compound, space group, case, theory, remark, result, measured
RuV₃, Fm3̄m, "(110) face, t_film = 8.4 Å", mBEEF, doubtful: it includes the strain energy of another functional's geometry, surface energy per unit area 2.93 J/m2, -
ZnCu₂Zr, Fm3̄m, -, r2SCAN+D3(BJ), -, cell volume per atom 14.3 Å³/atom, volume 14.75 Å³/atom (diffraction)
CuAu₅, P4/mmm, "(110) face, t_film = 4.0 Å", DFT-r2SCAN, -, work function Φ 5.28 eV, -
AlCo₈, I4/mmm, "(001) face, t_film = 3.5 Å", DFT-r2SCAN, doubtful, spin polarisation in the vicinity of the Fermi level -43.71 %, -